First-principles data

Crystal & Space group & Case & Functional & Remark & Result & measured \\
\hline
marcasite-type ruthenium diantimonide & - & - & GGA-PBEsol & - & density 9.082 g/cm³; mean distance to the nearest neighbour 2.615 Å; lattice constant a 5.954 Å; lattice constant b 6.663 Å; lattice constant c 3.176 Å; mean distance from the Sb site to its 4 nearest neighbours 2.700 Å & density = 9.18 g/cm³ (loellingite, 298 K), a = 5.951, b = 6.674, c = 3.179 Å (X-ray diffraction, on the paper's own axes) \\
GaAlP2 & Pmc21 & - & DFT-LDA & doubtful & mean electron effective mass 0.30 electron masses & - \\
Ti$_2$Au$_3$In$_3$ & Amm2 & - & GGA-PBEsol & - & volume 18.3 Å³ per atom & - \\
Eu$_6$AgIn & P$\bar{6}$m2 & - & GGA-PBEsol & doubtful & density of states within about 0.2 eV of the Fermi level 1.353 states/eV per atom; spin polarisation near the Fermi level 38.76 % & - \\
Cd$_2$PCl & - & nanosheet & GGA-PBE & - & lattice constant a 4.352 Å; mean distance to the nearest neighbour 2.566 Å; height between the outermost atoms 3.810 Å; shortest distance from Cl to its first shell of neighbours 2.781 Å; longest distance from Cl to its first shell of neighbours 2.781 Å & - \\
GdLiAl$_3$ & I4mm & - & GGA-PBEsol & - & volume 18.9 Å³ per atom & - \\
Ba$_3$SrMo$_4$O$_{16}$ & P1 & - & r²SCAN & - & lattice constant a 5.561 Å; lattice constant b 7.418 Å; lattice constant c 10.81 Å; density 4.860 g/cm³; mean distance to the nearest neighbour 1.925 Å; shortest distance from Sr to its first shell of neighbours 2.619 Å & - \\
MgLaLuGe$_2$ & Cmmm & - & r²SCAN & - & density of states within about 0.2 eV of the Fermi level 0.250 states/eV per atom & - \\
KLaTi$_2$O$_6$ & Fm$\bar{3}$m & - & PBEsol+U & - & theoretical band gap 1.97 eV & - \\
Hg$_2$AsI & R3m & - & PBE+D3(BJ) & - & density 7.367 g/cm³; mean distance to the nearest neighbour 2.698 Å; lattice constant a 4.533 Å; lattice constant c 22.92 Å; mean distance from the Hg site to its first shell of neighbours 2.602 Å & - \\
Hf$_2$NbN$_3$ & P$\bar{3}$m1 & - & GGA-PBEsol & doubtful & formation energy -1.67 eV per atom & - \\
Fe$_4$CoPd$_2$Ni & R3m & - & EAM (force field) & - & lowest optical phonon at the zone centre (negative if imaginary) 110.3 cm⁻¹ & - \\